Computed values

crystal  space group  experiment  theory  volume [Å³/atom]
AgLiSiS₃  P2₁/c  -  r2SCAN+rVV10  20.8
Cs2KCu44Ag6  P-3m1  -  r2SCAN meta-GGA  16.8
AlCoMgO₄  P4₁22  -  r2SCAN meta-GGA  9.4
ZnSb₂O₄ (zinc antimonite)  Pbcn  ZnSb2O4 (P42/mbc): volume = 15.28 Å³/atom (diffraction)  r2SCAN+rVV10  15.2
BiSeS  Cmc2₁  -  vdW-DF-cx  25.6
HgCuCsSiS₄  I2₁2₁2₁  -  HSEsol  28.5
Th₅SrSb₃  Pm  -  r2SCAN+rVV10  31.6
FrMgSb  Pnma  -  r2SCAN meta-GGA  45.5
Sr₃P₂ (strontium phosphide)  C2/m  -  r2SCAN meta-GGA  32.7
Hf₂N₂Po  Immm  -  HSE06 hybrid DFT  19.8
Ca3MgTe4  I4/mmm  -  r2SCAN+rVV10  30.6
RhP₂O₆  C2/c  -  r2SCAN meta-GGA  12.7
OsLa₄  I4₁/amd  -  DFT-LDA  31.6
TiNi2Cu  P63/mmc  -  r2SCAN meta-GGA  12.1
Zn₈N₃H₈O₂F₁₁  Pm  -  HSE06 hybrid DFT  11.4
Ga₃Co  P4₂/mnm  volume = 15.60 Å³/atom (diffraction)  r2SCAN meta-GGA  15.3
Al₅Mg₂Ba₂LiN₈  P4₂/m  -  HSE06 hybrid DFT  12.4
Re₂PdZn₂TeO₁₄  P3̄1c  -  r2SCAN+rVV10  13.1
antifluorite potassium selenide  -  volume = 37.69 Å³/atom (diffraction)  r2SCAN meta-GGA  37.8
Mg₅Zn₁₄AlO₂₁H₂₀F₁₉  P1  -  r2SCAN meta-GGA  8.8
ScLuAs₂  P6₃mc  -  r2SCAN meta-GGA  22.0
Be₂CaAs₂  P3̄m1  -  r2SCAN+rVV10  17.5
Sn₁₅PdMg₇PbO₄₀  Pm  -  HSE06 hybrid DFT  13.1
Ni₃Hg₄Ag₂F₃₀  P3̄  -  r2SCAN+rVV10  12.6
RhAuS₂  R3m  -  r2SCAN+rVV10  17.7
monoclinic aluminum niobate  -  -  r2SCAN meta-GGA  11.8
Bi₇K₂₄BrCl₄₈  P1̄  -  HSEsol  31.3
Ti₁₃Mg₃C₈  Pm3̄m  -  r2SCAN meta-GGA  13.5
Ba₇Na₂Si₂S₇  P31m  -  r2SCAN meta-GGA  31.3
RbBO₂ (rubidium metaborate)  R3̄c  volume = 16.12 Å³/atom (293 K, diffraction)  r2SCAN meta-GGA  16.1
PdZn₂O₄  P4₁22  -  r2SCAN meta-GGA  11.0
BiSn₄Ga  P3̄m1  -  r2SCAN meta-GGA  34.5